Calculated properties

Compound, Space group, Method, Incompressibility [GPa], experiment
Mn2TmO6, P-31m, r2SCAN+U, 175, -
Cr2GeO6, P42/mnm, r²SCAN, 257, -
Ba4Pd, P2/m, r²SCAN, 10, -
RuNi3Si4, Pm, r²SCAN, 196, -
MgAl, P4/mmm, r²SCAN, 60, -
Ni2Gd2O5, P4/mmm, r2SCAN+U, 149, -
MoTe6O6F30, P-1, r2SCAN+rVV10, 18, -
Ni5B3, Cmcm, r²SCAN, 230, -
GaNi2SbO6, R3, r²SCAN, 204, -
Ga2Hf5C3, R-3m, r²SCAN, 161, -
Rh4NiY2B4, Fmmm, r²SCAN, 183, -
ScMgIn, P-62m, r²SCAN, 62, -
VMgLiO4, Cmcm, r2SCAN+rVV10, 108, -
Zr48CoSi15, P1, LDA, 127, -
cubic Laves phase Al2Sc, -, GGA-PBEsol, 93, -
Cu2Tl2GeSe4, Ibam, r2SCAN+rVV10, 38, -
Ti2ZrBa3O9, P-3m1, r²SCAN, 174, -
BeCu2SiTe4, I-4, r²SCAN, 59, -
TiBi7Sb24S48, Cm, r2SCAN+rVV10, 32, -
CoCeGe3, I4mm, r²SCAN, 102, -
Al5Cu7Zr, Imm2, r²SCAN, 141, -
AlGaMn, P4/nmm, r²SCAN, 89, -
Hf4CoAg, F-43m, GGA-PBEsol, 134, -
GaLaTe2, P21/m, r2SCAN+rVV10, 51, -
Mn2Ge, Pnma, r²SCAN, 72, -
NiNbB3, Cmcm, GGA-PBEsol, 289, -
InMn3N, Pm-3m, GGA-PBEsol, 190, -
CaSO4 (calcium sulphate), I41/amd, r²SCAN, 81, "CaSO4 (Cmcm): bulk modulus 54.9 GPa (295 K, Voigt-Reuss-Hill average of measured elastic constants)"
V2P3O10, P21/m, r2SCAN+U, 123, -
Sr2CuO3 (distrontium cuprate), Immm, r²SCAN, 108, -
InEuN, P4/nmm, r²SCAN, 80, -
NaRu2O4, Pnma, r²SCAN, 174, -